Calculated properties

We ran PBE+D3(BJ) on Sn2GeSiO8 in C2 and found that its calculated largest gap near EF is 2.774 eV and its calculated HOMO-LUMO gap is 2.774 eV.
Experimentally, CdSe (P63mc) has an ionisation energy of 6.62 eV (photoemission). When a (11-20)-oriented wurtzite CdSe surface in P63mc, No. 186 (4.3 Å thin film) is calculated with PBE, the ionization energy is 5.86 eV.
We ran r²SCAN+D4 on indium substituting for gallium (In_{Ga}) (site 1 of 3) in As1 Ga6 P3 Sb2 in P1, No. 1 (1/18 substitution) (remark: doubtful: it includes the strain energy of another functional's geometry) and found that its substitution energy is 0.35 eV.
Experimentally, Mg1 O2 Zn1 (alloy, P63mc) has a band gap of 4.5 eV (film). We ran HSE06@PBE on a (11-20)-oriented Mg1 O2 Zn1 surface in R-3m, No. 166 (8.9 Å thin film) and found that its calculated Eg (direct) is 2.953 eV.
We ran vdW-DF-cx on a neutral oxygen-site vacancy (V_{O}) (next to 1 Nb and 1 Ti) in Ba2 Nb1 O6 Ti1 in P4/mmm, No. 123 (cell size N_atoms = 30) and found that its electronic DOS in a window of about ±0.4 eV centered on the Fermi energy is 0.306 states/eV per atom.
We ran HSE06@PBE on a (010)-oriented Al2 Ga1 Li3 O6 surface in C2/m, No. 12 (8.5 Å thin film) and found that its calculated Eg (direct) is 5.056 eV.
We ran LDA on a (11-20)-oriented β-NaS surface (9.0 Å thin film) and found that its electron affinity χ is 2.70 eV.
We ran LDA on bromine substituting for tellurium (Br_{Te}) (site 3 of 8) in Mo3 Te8 Zr1 in Pm, No. 6 (1/16 substitution) and found that its electronic DOS in a window of about ±0.4 eV centered on the Fermi energy is 0.557 states/eV per atom.
When a (110)-oriented Co1 Mn1 V2 surface in P4/mmm, No. 123 (8.1 Å thin film) is calculated with rev-vdW-DF2, the electronic DOS in a window of about ±0.2 eV centered on the Fermi energy is 0.947 states/eV per atom, the spin polarisation of the electronic states near the Fermi level is 22.54 % and the largest atomic spin magnetic moment is 0.791 μB.
When a (10-10)-oriented In1 N3 Sc2 surface in P-3m1, No. 164 (5.6 Å thin film) is calculated with PBE, the ionization energy is 3.95 eV.
We ran r2SCAN on Ba2 O6 Ru1 Sn1 in Fm-3m, No. 225 (remark: doubtful) and found that its electronic DOS in a window of about ±0.4 eV centered on the Fermi energy is 0.344 states/eV per atom and its spin polarisation of the electronic states near the Fermi level is -83.82 %.
When substitutional nickel (Ni_{Fe}) in ferrite (Fe) (12.5% Ni-doped) is calculated with RPBE, the electronic DOS in a window of about ±0.4 eV centered on the Fermi energy is 0.885 states/eV per atom, the spin polarisation of the electronic states near the Fermi level is -32.79 %, the total spin moment per cell is 18.89 μB and the largest atomic spin magnetic moment is 2.680 μB.
When a sheet of HfZrPtS6 is calculated with r²SCAN+rVV10, the electron affinity χ is 5.02 eV.
When the (100) surface of Nb3V in Pmma (8.0 Å film) is calculated with r2SCAN, the electronic DOS in a window of about ±0.2 eV centered on the Fermi energy is 0.999 states/eV per atom.
When the (100) surface of GeSc2SeTe3 in Imm2 (11.4 Å film) is calculated with PW91, the electron affinity χ is 4.24 eV.
When Pt1 Se1 Te1 in P-3m1, No. 164 is calculated with r2SCAN, the calculated Eg is 0.00 eV.
We ran PBE on Ni substituting for Co (12-fold site) in VWCo2Si2 in Pmc21 (25% Ni) and found that its electronic DOS in a window of about ±0.4 eV centered on the Fermi energy is 0.754 states/eV per atom.
We ran r²SCAN+rVV10 on arsenic substituting for silicon (As_{Si}) (next to 3 Cr, 5 Ge and 2 W) in Cr1 Ge2 Si2 W1 in Amm2, No. 38 (1/12 substitution) and found that its electronic DOS in a window of about ±0.4 eV centered on the Fermi energy is 0.194 states/eV per atom.
When CdZnSnGeO6 in R3 is calculated with PBEsol, the cell volume per atom is 11.4 Å3/atom.
When thallium substituting for lead (Tl_{Pb}) in O6 Pb2 Ti1 Zr1 in Pmm2, No. 25 (1/8 substitution) is calculated with PBEsol, the substitution energy is 1.92 eV.
We ran rev-vdW-DF2 on Ge1 Sb2 Te4 in R3m, No. 160 and found that its cell volume per atom is 31.2 Å3/atom.
We ran MACE-MPA-0 (machine-learned potential) on Zr substituting for Ti in alpha-Ti in P63/mmc (1 in 36) and found that its substitution energy is 0.18 eV.
When B2 CoAl in Pm-3m, No. 221 is calculated with PET-OMat-S (machine-learned potential), the cell volume per atom is 11.6 Å3/atom.
We ran PBE+D3(BJ) on a neutral selenium-on-tantalum antisite (Se_{Ta}) (6-fold site) in Nb1 Se2 Ta2 Te4 in Cm, No. 8 (cell size N_atoms = 27) and found that its mean outward relaxation of the nearest neighbours around the defect is 0.012 Å and its largest host-atom relaxation distance is 0.476 Å.